DFT results

compound & symmetry & system & measured & theory & remark & result \\
\hline
Zn$_{6}$STe$_{5}$ & P-4m2, #115 & - & - & PET-MAD-S 1.6 (machine-learned potential) & - & bulk elastic modulus 50 GPa \\
TaNbMo$_{3}$ & R3m, #160 & ε_[1-100] = +3.6%, uniaxial & - & PBE+SOC & - & electronic DOS in a window of about ±0.2 eV centered on the Fermi energy 0.558 states/eV per atom \\
RuIr$_{3}$O$_{8}$ & R-3, #148 & - & - & DFT (PBEsol) & doubtful: the average over energy may be far from the value at the Fermi level itself, and can even change the other way & electronic DOS in a window of about ±0.4 eV centered on the Fermi energy 0.580 states/eV per atom \\
GaB2N2Sb & Cm & - & - & rVV10 & - & electronic DOS in a window of about ±0.2 eV centered on the Fermi energy 0.288 states/eV per atom \\
MgFeO$_{2}$ & P4/mmm, #123 & - & - & DFT (r2SCAN) & - & magnetic moment 0.87 μB per atom \\
InNaO & P4/mmm, #123 & +1.2% (001) biaxial strain & - & DFT (r2SCAN) & - & electronic DOS in a window of about ±0.2 eV centered on the Fermi energy 0.200 states/eV per atom; average v$_{F}$ 6.025 10⁵ m/s \\
InGaAl2O6 & R3, #146 & +2% biaxial strain in the (0001) plane & - & SevenNet-l3i5+D3(BJ) (machine-learned potential) & - & mean atomic volume 10.2 Å³ per atom \\
TiSi$_{2}$ & Fm-3m, #225 & - & - & DFT (PBE) & - & electronic DOS in a window of about ±0.2 eV centered on the Fermi energy 1.111 states/eV per atom; average v$_{F}$ 3.387 10⁵ m/s; spin polarisation in the vicinity of the Fermi level 19.35 % \\
PbO & Cmce, #64 & - & PbO (litharge, P4/nmm): formation enthalpy = -219 kJ/mol (298 K) & DFT (LDA) & doubtful: it includes the strain energy of another functional's geometry & formation enthalpy -1.25 eV/atom \\
WReS$_{4}$ & - & two-dimensional structure, uniaxial strain of -1% parallel to the shortest primitive vector & - & DFT (r2SCAN) & - & in-plane strain perpendicular to the loading direction -0.082 % \\
Ti$_{3}$AlB & Pm-3m, #221 & ε_[110] = -3.6%, uniaxial & - & DFT (PBE) & - & electronic DOS in a window of about ±0.2 eV centered on the Fermi energy 0.610 states/eV per atom; energy difference ΔE with respect to the unstrained lattice 14.95 meV atom⁻¹; uniaxial tensile stress (negative in compression) -8.616 GPa \\
Ca$_{2}$H$_{3}$AsO$_{6}$ & P-62m, #189 & - & - & r2SCAN+D3(BJ)-ATM & - & average electron effective mass 0.58 m_0 \\
CdCr$_{2}$O$_{5}$ & Cmcm, #63 & - & - & DFT (r2SCAN) & - & maximum local spin moment 2.150 μ_B \\
MoAs & I4$_{1}$md, #109 & - & - & MACE-MPA-0 (machine-learned potential) & - & mean atomic volume 15.9 Å³ per atom \\
rhombohedral Mn2AsBr & R3m, No. 160 & - & - & DFT (PBEsol) & doubtful: it includes the strain energy of another functional's geometry & formation enthalpy -0.01 eV/atom \\
Cu4AgCl5 & Immm & - & - & DFT (PBE) & - & density ρ 4.862 g cm⁻³; mean nearest-neighbor separation 2.493 Å; a-axis lattice constant 3.552 Å; b 5.712 Å; lattice constant c 18.15 Å; mean bond length between the Cu site and its 6 nearest neighbours 2.616 Å \\
MgZn$_{2}$O$_{3}$ & Cm, #8 & +0.75% (001) biaxial strain & - & DFT (LDA) & - & maximum first-shell Mg–neighbour separation r$_{max}$ 1.959 Å; relative change in the (001) interplanar spacing -0.907 % \\
CaPd$_{2}$As$_{2}$ & I4/mmm, #139 & +1% (001) biaxial strain & - & SevenNet-l3i5 (machine-learned potential) & without LO-TO splitting & highest optical phonon frequency at Γ 237 1/cm \\
alpha-Sn & Fd-3m & - & volume = 34.19 Å³/atom (diffraction) & GFN1-xTB (tight binding) & - & mean atomic volume 34.4 Å³ per atom \\
YTi$_{2}$Si$_{2}$Sb & P4mm, #99 & at 2 GPa & - & MACE-MPA-0 (machine-learned potential) & - & mean atomic volume 19.2 Å³ per atom \\
Pb2ZrTiO6 & Imm2 & - & - & PBEsol+U & - & harmonic mean of the directional hole effective masses 0.543 m_0 \\
MoCuAl10 & R-3 & - & - & PET-OMat-S (machine-learned potential) & - & formation enthalpy -0.08 eV/atom \\
KNaFeF$_{4}$ & Fmm2, #42 & - & - & DFT (r2SCAN) & - & maximum local spin moment 3.357 μ_B \\
BaHfO2 & R3m & - & - & DFT (PBE) & - & average v$_{F}$ 1.928 10⁵ m/s \\
Mo & Fm-3m & - & Mo (bcc, Im-3m): bulk modulus = 273 GPa & EAM (force field) & doubtful: the cell is unstable against strain in DFT & bulk elastic modulus 134 GPa \\
NbWAl$_{10}$ & R-3, #148 & ε_[0001] = +1%, uniaxial & - & DFT (PBEsol) & - & electronic DOS in a window of about ±0.4 eV centered on the Fermi energy 0.227 states/eV per atom; energy difference ΔE with respect to the unstrained lattice 1.193 meV atom⁻¹; uniaxial tensile stress (negative in compression) 2.432 GPa \\
4H-GeC & - & +1% (0001) biaxial strain & - & GFN1-xTB (tight binding) & without LO-TO splitting & highest optical phonon frequency at Γ 680 1/cm \\
γ-Ba$_{4}$Ta$_{2}$O$_{9}$ & P6$_{3}$/m, #176 & - & a = 6.189, c = 16.128 Å (diffraction) & DFT (PBEsol) & - & a-axis lattice constant 6.047 Å; lattice constant c 16.45 Å; density ρ 6.727 g cm⁻³; mean nearest-neighbor separation 2.144 Å; smallest first-neighbour distance of barium 2.609 Å; maximum first-shell Ba–neighbour separation r$_{max}$ 3.346 Å \\
CdSn$_{5}$Se$_{6}$ & Cmm2, #35 & - & - & rVV10 & - & electronic DOS in a window of about ±0.4 eV centered on the Fermi energy 0.176 states/eV per atom \\
Na$_{3}$MgYSe$_{4}$ & P-43m, #215 & - & - & DFT (r2SCAN) & - & formation enthalpy -1.35 eV/atom \\
Ag$_{3}$HBr$_{2}$ & P-3m1, #164 & - & - & RPBE & - & average electron effective mass 0.33 m_0 \\
ZnCdSn2O6 & R3 & - & - & DFT (PBEsol) & - & harmonic mean of the directional hole effective masses 2.643 m_0 \\